{"compound": "monoclinic Cd2HgTe3", "space_group": "#5", "system": "neutral Te monovacancy (V_Te) (4-fold site), 24-atom cell", "method": "DFT (LDA)", "calculated largest gap near EF [eV]": 0.324, "calculated energy of the lowest unoccupied state relative to the highest occupied state [eV]": 0.324}
{"compound": "β-V2O5", "system": "Al incorporated on the vanadium sublattice (Al_V) (4-fold site), 1 in 8", "method": "r2SCAN+D3(BJ)", "calculated largest gap near EF [eV]": 0.527, "calculated energy of the lowest unoccupied state relative to the highest occupied state [eV]": 0.527, "observed": "undoped V2O5 (orthorhombic, Pmmn): optical gap = 2.2 eV (single crystal, optical absorption edge)"}
{"compound": "antifluorite Mg2Ge", "space_group": "#225", "method": "DD-RSH-CAM", "calculated largest gap near EF [eV]": 0.449, "calculated energy of the lowest unoccupied state relative to the highest occupied state [eV]": 0.449, "observed": "band gap = 0.57 eV"}
{"compound": "orthorhombic HfSn2GeO8", "space_group": "#71", "method": "vdW-DF-C09", "calculated largest gap near EF [eV]": 1.286, "calculated energy of the lowest unoccupied state relative to the highest occupied state [eV]": 1.286}
{"compound": "Cs2BaCd2Se4", "space_group": "C2/m", "system": "Sb substituting for Se (3-fold site), 1 in 12", "method": "DSH", "remark": "doubtful", "calculated largest gap near EF [eV]": 1.579}
{"compound": "SrSnO3", "space_group": "Imma", "system": "Re substituting for Sr, 1 in 8", "method": "DFT (r2SCAN)", "remark": "doubtful: the moment doesn't fit the electron count, so bands are partly filled on this k-mesh", "calculated largest gap near EF [eV]": 0.824, "calculated energy of the lowest unoccupied state relative to the highest occupied state [eV]": 0.000, "observed": "undoped SrSnO3 (Pnma): band gap = 4.1 eV"}
{"compound": "Li2PbF6", "space_group": "R3", "system": "Mn substituting for Li (site 1 of 2), 1 in 8", "method": "r2SCAN+rVV10", "calculated largest gap near EF [eV]": 2.042, "calculated energy of the lowest unoccupied state relative to the highest occupied state [eV]": 0.000}
{"compound": "trigonal Sr3Ga3Ge2TaO14", "space_group": "#150", "method": "hybrid DFT (HSE06)", "calculated largest gap near EF [eV]": 5.377, "calculated energy of the lowest unoccupied state relative to the highest occupied state [eV]": 5.377}
{"compound": "zincblende MgSe", "space_group": "#216", "system": "Mo incorporated on the Mg sublattice (Mo_Mg), 1 in 27", "method": "r2SCAN+D3(BJ)", "calculated largest gap near EF [eV]": 1.067, "calculated energy of the lowest unoccupied state relative to the highest occupied state [eV]": 0.000, "observed": "undoped MgSe (zincblende, F-43m): band gap = 4.0 eV"}
{"compound": "rhombohedral K4ZnAsP", "space_group": "#160", "system": "Cs incorporated on the K sublattice (Cs_K) (next to 3 As, 6 K and 1 P), 1 in 16", "method": "optB88-vdW", "calculated largest gap near EF [eV]": 0.750, "calculated energy of the lowest unoccupied state relative to the highest occupied state [eV]": 0.750}
{"compound": "MgZnGe3O8", "space_group": "Cm", "system": "neutral H interstitial, 26-atom cell", "method": "hybrid DFT (HSE06)", "calculated largest gap near EF [eV]": 4.210, "calculated energy of the lowest unoccupied state relative to the highest occupied state [eV]": 0.000}
{"compound": "cubic ZnO2", "space_group": "#205", "system": "Li incorporated on the Zn sublattice (Li_Zn), 1 in 16", "method": "optB88-vdW", "calculated largest gap near EF [eV]": 2.468, "calculated energy of the lowest unoccupied state relative to the highest occupied state [eV]": 0.000, "observed": "ZnO2 (Pa-3): band gap = 4.6 eV (nanostructure, optical absorption)"}